Formula  Symmetry  System  Method  Result  experiment
Eu3SbN  Pm-3m  -  r2SCAN meta-GGA  shear modulus G 40.2 GPa; Young's modulus 98 GPa  -
NaZnAlN2  P21/m  -  r2SCANh  calculated lowest direct bandgap 2.23 eV; density ρ 4.02 g/cm^3; energy relative to competing phases 11 meV atom⁻¹  -
Ba2HfSnO6  Fm-3m  -  r2SCANh  calculated band gap E_g 5.85 eV  -
Na6MnCl8  Fm-3m  -  DFT (PBE)  largest local moment 4.40 μB; magnetisation μ_0M 0.00 T; energy of the lowest non-ferromagnetic order relative to the ferromagnetic state -1 meV per magnetic atom  -
LiCaCoF6  P-31c  element: Li  r2SCAN meta-GGA  mean binding energy of lithium in the compound 5.09 eV/atom; average voltage for complete lithium deintercalation 5.09 V; ΔV/V_0 on Li insertion (V_0 = volume of the Li-free host) -2.8 %; energy above competing phases after complete Li removal 26 meV atom⁻¹; energy per unit mass of cathode active material vs. Li 620 Wh/kg  -
Tl2CuPS4  C2  -  r2SCAN meta-GGA  first-step O2 uptake by mass 3.8 %  -
ZnF2  P42/nmc  -  HSE06 hybrid DFT  calculated lowest direct bandgap 6.39 eV  ZnF2 (P42/mnm): band gap 7.0 eV
CuFeF6  R-3  -  r2SCAN meta-GGA  mean atomic volume 12.1 Å3/atom  -
Zr3PdPt2Sn3  Imm2  -  DFT (PBE)  magnetic moment per atom 0.00 Bohr magnetons per atom  -
Co2AsO3(AsO4)  P1  -  r2SCAN+U  mean atomic volume 13.2 Å3/atom  Co2AsO3(AsO4) (P-1): volume 11.81 Å³/atom (295 K, diffraction)
Y2Co12Ni5  R3m  -  DFT (PBEsol)  density ρ 8.51 g/cm^3; electronic density of states at the Fermi level N(E_F) 1.06 per eV per atom  -
V2SiO5  Fddd  -  r2SCAN+U  maximum altermagnetic splitting ΔE_max 0.16 eV; average altermagnetic spin splitting 0.044 eV; stabilization energy of the best altermagnetic state over the best non-altermagnetic state 0.8 meV per magnetic atom  -